* CsNO3 [Pmmn], +2% biaxial strain in the (100) plane: DFT-PBEsol (remark: without LO-TO splitting) ω_max(Γ) 1389 cm⁻¹
* AlNaH₄ [No. 63]: PET-MAD-S 1.6+D3(BJ) (machine-learned potential) (remark: without LO-TO splitting) ω_max(Γ) 1888 cm⁻¹ [experiment: AlNaH4 (I41/a): highest zone-centre phonon = 1762 cm⁻¹ (Raman)]
* YMgZnAl [F-43m], at 1.5 GPa: MACE-MPA-0 (machine-learned potential) (remark: without LO-TO splitting) ω_max(Γ) 248 cm⁻¹
* GaRbC₂O₆ [No. 148]: r2SCAN+D3(BJ) (remark: without LO-TO splitting) ω_max(Γ) 1424 cm⁻¹